Simulation summary

With r2SCAN meta-GGA, we obtain for the silver ruthenium oxide AgRu₂O₄ in Pnma a largest site-resolved magnetic moment of 0.83 μB, a saturation magnetization of 0.00 T, a Fermi-level spin polarization magnitude of 0.00 % and an energy change from FM to the most stable non-FM ordering of -18 meV per magnetic atom.
With HSE06 hybrid DFT, we obtain for Zn4PdO6 in C2/m a cell volume per atom of 10.8 Å³/atom.
Calculations on Mg₄TeSe₃ in Pmn2₁ with HSE06 hybrid DFT yield a calculated band-gap energy of 2.61 eV.
With r2SCAN meta-GGA, we obtain for YAlSi in I41md a cell volume per atom of 20.3 Å³/atom. As measured, YAlSi (Cmcm) has a volume of 19.57 Å³/atom (diffraction).
With r2SCAN meta-GGA, we obtain for Hf in Cm a mass density of 13.08 g/cm3, an E_coh of 6.23 eV/atom and an electronic density of states at the Fermi level N(EF) of 0.96 per eV per atom. Measurements on Hf (P63/mmc) find a cohesive energy of 612.7 kJ/mol, or 6.35 eV per atom. Measurements on Hf (α, P63/mmc) find a density of 13.1 g/cm³ (300 K).
With r2SCAN meta-GGA, we obtain for a dilute Cu impurity in yttrium tantalum carbide YTa₄C₅ in I4/m a copper heat of solution of 2.28 eV, a ΔH_sol(Cu) at saturation of 2.28 eV, a lattice volume change per dissolved copper atom of -6.5 Å3 and a heat of solution at saturation minus that from the element of 0.00 eV.
Calculations on the (111) surface plane of tantalum cobalt osmium nitride Ta₃Co₂OsN in Fd3̄m with r2SCAN meta-GGA yield a specific surface energy of 2.66 J/m2.
With r2SCAN meta-GGA, we obtain for intermetallic FeCo₂Ga₄ in I4/mmm a rigidity modulus of 80 GPa and a modulus of elasticity of 199 GPa.
Calculations on corundum-type vanadium sesquioxide in R3̄c with HSE06 hybrid DFT yield a cell volume per atom of 10.1 Å³/atom. Experiment gives it a volume of 9.86 Å³/atom (diffraction).
With r2SCAN meta-GGA, we obtain for Sc3As5O12 in I-43m a rigidity modulus of 47 GPa and a modulus of elasticity of 119 GPa.
With r2SCAN meta-GGA, we obtain for the lead hafnium zirconium nitride Pb₂Hf₂ZrN₃ in I4/mmm (spin polarization neglected) a ΔHf of -1.21 eV/atom.
Calculations on Bi₄B₆O₁₅ in C2/c with r2SCAN meta-GGA yield a cell volume per atom of 10.3 Å³/atom.
With r2SCAN meta-GGA, we obtain for the actinium titanium oxide Ac₄Ti₃O₁₂ in P6₃ a ΔHf of -3.62 eV/atom.
With r2SCAN meta-GGA, we obtain for the (311) surface of ThCu4Au in F-43m a specific surface energy of 1.61 J/m2.
Calculations on the gallium niobium oxide GaNb₃O₉ in Pmc2₁ with HSE06 hybrid DFT yield a calculated minimum direct band gap of 4.07 eV.
Calculations on Be2ZnH6 in Ibam with HSE06 hybrid DFT yield a calculated minimum direct band gap of 6.07 eV, a mass density of 1.83 g/cm3 and an energy relative to the most stable decomposition products of 36 meV/atom.